DFT results

Task: estimate the DFT (r2SCAN) result for hexagonal Be₄CuSc in P-6m2, hexagonal.
Answer: energy of formation -0.21 eV per atom

Task: estimate the Boltzmann equation in PET-MAD, on a structure that the potential relaxed and DFT didn't result for RbAsO2 in Pbcm (temperature: 300).
Answer: mean lattice thermal conductivity at 300 K by the Boltzmann equation in a learned potential 2.32 W/(m K), lattice thermal conductivity in its best direction at 300 K by the Boltzmann equation in a learned potential 4.73 W/(m K), lattice thermal conductivity in its worst direction at 300 K by the Boltzmann equation in a learned potential 0.79 W/(m K), ratio of the best direction's lattice thermal conductivity to the worst's at 300 K by the Boltzmann equation in a learned potential 6.01, mean lattice thermal conductivity with one isotope of each element at 300 K by the Boltzmann equation in a learned potential 2.32 W/(m K) and mean width of the phonons, as a share of their frequency, at 300 K by the Boltzmann equation in a learned potential 3.8 %

Q: What does DFT (r2SCAN) give for triclinic MgP₂Se₆Sn in P-1, triclinic?
A: The energy of formation is -0.44 eV per atom.

Task: estimate the hybrid DFT (HSE06) result for calcite-type InBO3 in R-3c.
Answer: computed band gap 4.70 eV
In experiments on it, the band gap is 5.4 eV (powder).

Q: What does hybrid DFT (HSE06) give for monoclinic C₂LiLuN₄ in C2/m, monoclinic?
A: The volume is 12.5 Å³ per atom.

Task: estimate the DFT (PBEsol) result for orthorhombic Co₃P₅Si in Pmn2₁, orthorhombic.
Answer: volume 12.6 Å³ per atom

Task: estimate the DFT (r2SCAN) result for Li3Pb2 in I4/mmm.
Answer: density 6.85 g/cm³, cohesive energy 2.38 eV/atom and states at Fermi level 0.366 per eV per atom

Task: estimate the the Bethe-Salpeter equation (on r²SCAN's bands) result for hexagonal AgHgNO₃ in P-6m2, hexagonal.
Answer: binding energy of the lowest singlet exciton by the Bethe-Salpeter equation 0.769 eV, height of the first bright exciton above the lowest singlet 366 meV, total oscillator strength of the first bright exciton 8.61 per nm³, best-polarised oscillator strength of the first bright exciton 12.9 per nm³ and height of the lowest singlet exciton above the lowest triplet 330.2 meV